Q: What does SevenNet-l3i5+D3(BJ) (machine-learned potential) give for monoclinic SnGe2O6 (space group C2)?
A: The cell volume per atom is 14.7 Å3/atom.

Task: estimate the DFT-LDA result for C49-titanium disilicide.
Answer: cell volume per atom 13.7 Å3/atom
Measurements on TiSi2 (Fddd) find a volume of 14.14 Å³/atom (diffraction).